Computed values

Formula; Symmetry; System; Method; Remark; Result; measured
Ca₂Ti₂SnO₈; C2/m, No. 12; -; HSE06; -; formation energy -2.89 eV/atom; -
PbSrBiSbO₆; F-43m, No. 216; -; r2SCAN; -; calculated band gap 1.72 eV; -
MgSnH6; P312; -; HSE06; -; calculated band gap 1.65 eV; -
MgBeZn2Se4; Aem2; -; r2SCAN; -; mean electron effective mass 0.18 m_e; -
PdPt₂Al₄; C2/m, No. 12; -; SevenNet-0 (machine-learned potential); -; bulk modulus 111 GPa; -
ilmenite ZnSnO₃; -; [0001] axis strained uniaxially by -2%; CHGNet 0.3.0 (machine-learned potential); -; "energy relative to the unstrained cell 1.397 meV/atom; uniaxial stress, positive in tension -1.897 GPa"; -
C₆H₆N₂O₄S; Cc, No. 9; +2.25% [001]/[010] shear strain; revM06; -; calculated band gap 5.72 eV; -
ZnPtAg3; Cm; -; r2SCAN; -; density of states within about 0.4 eV of the Fermi level 0.297 states/eV per atom; -
NiCu6; C2/m; -1.5% uniaxial strain along [010]; GFN1-xTB (tight binding); -; "energy relative to the unstrained cell 0.470 meV/atom; uniaxial stress, positive in tension -0.922 GPa"; -
Se; Cmme; at 4.5 GPa; HSE06+D3(BJ); doubtful: the cell's symmetry or starting geometry may have kept it from a lower structure; volume 20.6 Å³/atom; Se (P21/c) at ambient pressure: volume = 29.25 Å³/atom (150 K, diffraction)
K2CdSiTe4; I-42m; -; r2SCAN; -; mean electron effective mass 0.37 m_e; -
ZrNi2Ge; P63/mmc; +0.8% biaxial strain in the (0001) plane; PBEsol; -; "density of states within about 0.2 eV of the Fermi level 0.680 states/eV per atom; energy relative to the unstrained cell 1.893 meV/atom; mean in-plane stress, positive in tension 2.853 GPa"; -
InAuAs₂; C2/m, No. 12; -1.6% (001) biaxial strain; PET-OMat-S (machine-learned potential); -; "energy relative to the unstrained cell 3.659 meV/atom; mean in-plane stress, positive in tension -1.549 GPa"; -
MgPb₄S₅; R-3m, No. 166; -; HSE06; -; "lattice constant a 4.096 Å; lattice constant c 50.91 Å; density 6.825 g/cm³; mean distance to the nearest neighbour 2.886 Å; shortest distance from Mg to its first shell of neighbours 2.726 Å; longest distance from Mg to its first shell of neighbours 2.726 Å"; -
NaCuMnSe₂; Cm, No. 8; -; r2SCAN; -; volume 20.7 Å³/atom; -
FePd₄Ni₄; C2/m, No. 12; biaxially strained by +2% in the (100) plane, cell otherwise fixed; HSE06; doubtful: the cells may be in different spin or electronic states, so their differences needn't come from the stated change; net magnetic moment 0.89 μB/atom; -